Computed values

According to r²SCAN, In3Ga2N4As (R3m) (+2.25% uniaxial strain along [0001], other dimensions held) has an average nearest-neighbor distance of 2.102 Å, a shortest N–neighbor distance in the first coordination shell of 1.934 Å and a longest N–neighbour distance in the first coordination sphere of 2.210 Å.
According to r2SCAN+SOC, the Zr-Au-Cu-Zn compound ZrAuCuZn (F-43m, no. 216) has a V/N of 16.3 Å³ per atom.
At the r²SCAN level, Lu2O2Te (P-3m1, no. 164) ((10-10) biaxial strain, ε = -1%) (remark: without LO-TO splitting) shows a highest optical phonon frequency at Γ of 487 1/cm.
At the rev-vdW-DF2 level, the Y-Zn-Al compound Y2ZnAl (Amm2, no. 38) shows an electronic DOS in a window of about ±0.2 eV centered on the Fermi energy of 1.106 states/eV per atom and an average vF of 2.398 10⁵ m/s.
According to HSE06, Nb4CN (P-3m1, no. 164) has a lowest zone-center optical phonon frequency (negative if imaginary) of 82.64 1/cm.
At the MACE-MPA-0 (machine-learned potential) level, the Sr-Pd-In compound SrPd2In (R-3m, no. 166) shows a ΔHf of -0.64 eV atom⁻¹.
At the PBEsol level, the Ta-Co compound Ta4Co3 (P6/mmm, no. 191) shows a bulk modulus B0 of 246 GPa.
According to HSE06, the Mn-Fe-In-Ga compound MnFeInGa (Pmmm, no. 47) ((010) biaxial strain, ε = -2%) has a theoretical band gap of 0.00 eV.
At the PBEsol level, cubic Mg2Si (uniaxially strained by +1% along [111]) (remark: without LO-TO splitting) shows a highest optical phonon frequency at Γ of 283 1/cm. As measured, unstrained Mg2Si (Fm-3m) has a highest zone-centre phonon of 267 cm⁻¹ (at 300 K).
At the HSE06 level, V3Cu2 (I4/mmm) (at 9 GPa) (remark: without LO-TO splitting) shows a highest optical phonon frequency at Γ of 342 1/cm.
At the MACE-MPA-0 (machine-learned potential) level, Mn2Hg2SeTe3 (P3m1, no. 156) (remark: not the ground state) shows a V/N of 33.7 Å³ per atom.
At the HSE12s level, the Fe-Cd-Ag compound FeCd2Ag (P4/mmm, no. 123) ((001) biaxial strain, ε = +1%) (remark: doubtful; without LO-TO splitting) shows a highest optical phonon frequency at Γ of 164 1/cm.